Calculated properties

Within r2SCAN, orthorhombic CsCoO2 [Cmcm] is found to have an atomic volume of 22.1 Å³/atom.
cubic BaSO4 [F-43m] was studied in r2SCAN, where its atomic volume equals 16.2 Å³/atom. Experimentally, BaSO4 (Pnma) has a volume of 14.45 Å³/atom (diffraction).
tetragonal LuHfTe [I4/mmm] was studied in r²SCAN+rVV10, where its atomic volume equals 23.1 Å³/atom.
monoclinic Lu2Hf5O13 [C2] was studied in HSE06, where its atomic volume equals 11.8 Å³/atom.
Within r2SCAN, tetragonal CaCr2P2 [I4/mmm] is found to have an atomic volume of 17.3 Å³/atom.
Within r2SCAN, hexagonal RbNaCO3 [P63/mmc] is found to have an atomic volume of 13.9 Å³/atom.
β-BeO was studied in r²SCAN0, where its atomic volume equals 7.0 Å³/atom. Measurements on it find a volume of 6.97 Å³/atom (diffraction).
Within HSE06, MgS2O7 [P1] is found to have an atomic volume of 13.4 Å³/atom.
NaHF2 [I4/mcm] was studied in r2SCAN, where its atomic volume equals 9.5 Å³/atom. In the lab, NaHF2 (R-3m) shows a volume of 11.98 Å³/atom (diffraction).
tetragonal MgCN2 [I-42d] was studied in PBE, where its atomic volume equals 14.4 Å³/atom.
Within r2SCAN, tetragonal Rb2Na4Te3 [I4/mmm] is found to have an atomic volume of 35.7 Å³/atom.
orthorhombic SrCa5Pb3 [Imm2] was studied in r2SCAN, where its atomic volume equals 37.6 Å³/atom.
Within r²SCAN+rVV10, Ti2NiBeGe2 [P-4m2] is found to have an atomic volume of 13.5 Å³/atom.
Within r²SCAN+U, tetragonal NaCoO2 [I-42d] is found to have an atomic volume of 12.5 Å³/atom.
Within r²SCAN+rVV10, tetragonal MoO(PO4) [P4/n] is found to have an atomic volume of 11.4 Å³/atom. Experimentally, MoO(PO4) (Cc) has a volume of 12.23 Å³/atom (300 K, diffraction).
monoclinic LaBiSb4 [P21/m] was studied in r2SCAN, where its atomic volume equals 32.7 Å³/atom.
orthorhombic Li5AlO4 [Pmmn] was studied in PBEsol, where its atomic volume equals 9.2 Å³/atom. Experimentally, it has a volume of 9.35 Å³/atom (diffraction).
Within r²SCAN+rVV10, monoclinic PdSeS [Pc] is found to have an atomic volume of 20.6 Å³/atom.
Within HSE06, FeVO2(OH)2 [Fdd2] is found to have an atomic volume of 8.2 Å³/atom.
Within r2SCAN, tetragonal BeCrO4 [I-4] is found to have an atomic volume of 14.8 Å³/atom.
Within r²SCAN+U+rVV10, monoclinic Mn2O3 [C2/c] is found to have an atomic volume of 10.3 Å³/atom. When Mn2O3 (Ia-3) is measured, the volume is 10.43 Å³/atom (diffraction).
Within r²SCAN+rVV10, orthorhombic K2Pt3Se4 [Fmmm] is found to have an atomic volume of 25.3 Å³/atom.
A15 V3Ni was studied in r2SCAN, where its atomic volume equals 12.5 Å³/atom.
orthorhombic LuO(OH) [Pmn21] was studied in r²SCAN+rVV10, where its atomic volume equals 10.8 Å³/atom.